As measured, CuCr2O4 (I41/amd) has a volume of 10.10 Å³/atom (293 K, diffraction). At the r2SCAN+U level, CuCr2O4 [I41/amd] shows a mean atomic volume of 10.2 A^3/atom.